Simulation summary

compound; symmetry; system; method; mean atomic volume [A^3/atom]; measured
CuAu₂Co; C2/m; +1% biaxial strain in the (100) plane; EAM (force field); 14.5; -
YLiCs₂Cl₆; Fm3̄m; at 4 GPa; SevenNet-l3i5 (machine-learned potential); 26.1; YLiCs2Cl6 (Fm-3m) at ambient pressure: volume = 28.82 Å³/atom (diffraction)